DFT results

When Sb$_2$Se$_2$S (space group Pnma) is calculated with PBE+D3(BJ), the formation energy is -0.30 eV per atom.

We ran GGA-PBE on an atomically thin sheet of TiCl$_3$ and found that its work function is 5.19 eV.

Experiment gives BN (hexagonal (layered), P63/mmc) a smallest direct gap of 6.42 eV (film, 300 K, photocurrent excitation spectroscopy). We ran HSE03 on the (110) surface of BN (space group F-43m) (6.4 Å thick film) and found that its calculated smallest direct gap is 3.727 eV.

When TiAl$_3$O$_6$ (space group R3) is calculated with r2SCAN+D3(BJ), the largest spin moment on one atom is 0.695 μB.

We ran DFT-LDA on VMn$_7$N$_2$ (space group P4/mmm) (remark: doubtful) and found that its volume is 9.9 Å³ per atom.

We ran GGA-PBE on the (110) surface of zinc-blende AlP (space group F-43m) (7.8 Å thick film) and found that its mean distance to the nearest neighbour is 2.349 Å, its distance between the film's outermost nuclei is 6.235 Å and its shortest distance between two atoms is 2.339 Å.

We ran GGA-PBE on Au$_3$AgCu$_2$Sn$_2$ (space group Pm) and found that its density is 12.10 g/cm³, its mean distance to the nearest neighbour is 2.801 Å, its lattice constant a is 5.348 Å, its lattice constant b is 4.609 Å, its lattice constant c is 5.939 Å and its β of the conventional cell is 94.52 °.

We ran HSE06@PBE on an atomically thin sheet of 2H-WTe$_2$ (space group P6$_3$/mmc) (4 layers thick) and found that its ionization energy is 4.72 eV.

When a neutral In vacancy (site 3 of 3) in InAlN2 (space group Cm) (36-atom cell) is calculated with GGA-PBE, the mean outward shift of the defect site's first shell of neighbours is 0.183 Å and the largest shift of a host atom is 0.227 Å.

When Ag$_{10}$P$_2$S$_8$ICl$_3$ (space group Cm) is calculated with WC (remark: doubtful: it includes the strain energy of another functional's geometry), the energy of mixing from Ag5PS4Cl2 and Ag5PS4I2 in the Amm2 structure is -1.92 meV/atom.

We ran DFT-LDA on GaBAsN (space group Cm) (remark: doubtful: it includes the strain energy of another functional's geometry) and found that its formation energy is -0.27 eV per atom.

We ran GGA-PBE on Ru$_2$Ni$_2$SnGeSi$_2$ (space group Pm) (remark: doubtful: the cell and its end members may not have kept one structure) and found that its energy of mixing from RuNiGeSi and RuNiSnSi in the Pm structure is 51.84 meV/atom.

When the (100) surface of KC (space group Immm) (7.0 Å thick film) is calculated with PBE+D3(BJ), the calculated band gap is 2.78 eV.

When a neutral I-site vacancy (V$_{I}$) in PI$_3$ (space group R-3) (32-atom supercell, I-rich conditions) is calculated with PBE+D3(BJ), the formation energy is 1.78 eV.

When the (100) surface of SiGeO$_4$ (space group P2$_1$) (4.3 Å thick film) is calculated with HSE06@PBE, the calculated smallest direct gap is 6.490 eV.

In experiments on GeS (Pnma), the electron affinity is 4.11 eV (photoemission ionisation energy minus band gap). When an atomically thin sheet of α-GeS (3 layers thick) is calculated with DFT-LDA, the electron affinity is 3.72 eV.

When RuNbO4 (space group Cmmm) is calculated with WC, the density of states within about 0.4 eV of the Fermi level is 0.653 states/eV per atom.

When MnZnS$_2$ (space group P4/mmm) is calculated with GGA-PBEsol, the density of states within about 0.4 eV of the Fermi level is 0.364 states/eV per atom, the spin polarisation near the Fermi level is -21.31 % and the largest spin moment on one atom is 3.719 μB.

We ran GGA-PBEsol on a neutral Hf-on-Ti antisite (Hf$_{Ti}$) in Hf$_2$ZrTiO$_8$ (space group I-4) (48-atom supercell) and found that its calculated widest gap near the Fermi level is 3.420 eV and its calculated gap between filled and empty levels is 3.420 eV.

We ran GGA-PBE on TiRuO4 (space group I41md) and found that its calculated band gap is 0.00 eV.

We ran DFT-LDA on the (100) surface of TiMoC (space group I-4m2) (4.2 Å thick film) (remark: doubtful: it includes the strain energy of another functional's geometry) and found that its surface energy is 2.52 J/m².

When the (100) surface of TiNbO$_4$ (space group I-4m2) (7.8 Å thick film) is calculated with RPBE (remark: doubtful: it includes the strain energy of another functional's geometry), the surface energy is 0.43 J/m².

As measured, bulk In2O3 (cubic, Ia-3) has a band gap of 2.8 eV (direct). When the (10-11) surface of rhombohedral In$_2$O$_3$ (4.6 Å thick film) is calculated with RPBE, the calculated smallest direct gap is 1.022 eV.

When a neutral interstitial H atom (H$_{i}$) in In$_4$GaAlP$_6$ (space group Pm) (24-atom cell, μ$_i$ = μ$_i$(pure element)) is calculated with r²SCAN (remark: doubtful: it includes the strain energy of another functional's geometry), the formation energy is 1.74 eV.